Simulation summary

ZnMgC2N4 (space group R-3m), superlattice with a 1 + 1 repeat by DFT-PBEsol → volume 10.7 Å³/atom
rock-salt AlP (space group Fm-3m) by HISS → calculated band gap 0.00 eV; vs measured: AlP (zincblende, F-43m): band gap 2.45 eV (298 K, indirect)
Mg2Ca2Sr2Sb3As (space group Cm) by hybrid DFT (HSE06) → volume 30.7 Å³/atom
In2AlSb3 (indium aluminum antimonide) (space group P3m1) by DFT (r2SCAN) → energy of formation -0.23 eV/atom
K3OCl (space group P4/mbm), on the lattice of K3OBr by hybrid DFT (HSE06) → calculated band gap 2.20 eV
MgYSn2 intermetallic (space group P4/mmm) by DFT (LDA) → volume 23.2 Å³/atom
ZnSiN2 (space group I-42d) by DFT-PBEsol (remark: without LO-TO splitting) → top optical phonon 879 cm-1
ZrP2O6F2 (space group P-3m1) by vdW-DF-cx → volume 13.0 Å³/atom
LaLi5F8 (space group I-4m2) by r²SCAN+SOC → volume 11.0 Å³/atom
Fe2CoGe (space group P4/mmm) by DFT-PBEsol → lowest optical phonon at the zone centre (negative if imaginary) 155.1 cm⁻¹
LaY2LuO6 (lanthanum yttrium lutetium oxide) (space group P3m1), biaxially strained by -1% in the (0001) plane by MACE-MPA-0 (machine-learned potential) → volume 14.1 Å³/atom
1T-PdS2 by r²SCAN+D3(BJ) → volume 17.3 Å³/atom; vs measured: PdS2 (Pbca): volume 18.99 Å³/atom (diffraction)
CaSrGe2Se4 (space group P2/m), biaxially strained by +2.4% in the (001) plane by optB88-vdW → energy relative to the unstrained cell 7.176 meV/atom, mean in-plane stress, positive in tension 1.805 GPa
Ba2LaTaS6 (space group R-3) by evGW@r²SCAN → calculated band gap 2.50 eV
ZrAuGa (space group F-43m) by WC → lowest optical phonon at the zone centre (negative if imaginary) 166.0 cm⁻¹
AlGa3P2Sb2 (space group P3m1), in the Ga3AlAs2Sb2 lattice by MN12-SX → calculated band gap 0.00 eV